Computed values

compound & space group & system & method & volume [Å³ per atom] & measured \\
\hline
Mo$_5$S$_2$Se$_4$Te$_4$ & P3m1 & - & rev-vdW-DF2 & 21.7 & - \\
MAX-phase Zr$_2$InN & - & +1% [0001] uniaxial strain & rVV10 & 18.0 & - \\
CoPt$_3$Ni$_2$Si$_3$ & Imm2 & - & DFT (r2SCAN) & 13.4 & - \\
Pb$_5$Hf$_3$Ti$_2$O$_{15}$ & R3m & - & SevenNet-0+D3(BJ) (machine-learned potential) & 13.6 & - \\
Ti2Mo5 & I4/mmm & - & r²SCAN+SOC & 15.6 & - \\
La2O2Te & I4/mmm & - & MACE-MPA-0 (machine-learned potential) & 22.2 & volume = 22.26 Å³/atom (diffraction) \\
V$_3$Se & I-42m & +1.5% [001] uniaxial strain & DFT (r2SCAN) & 13.7 & - \\
ScCu$_4$Sn & F-43m & - & DFT (r2SCAN) & 14.6 & - \\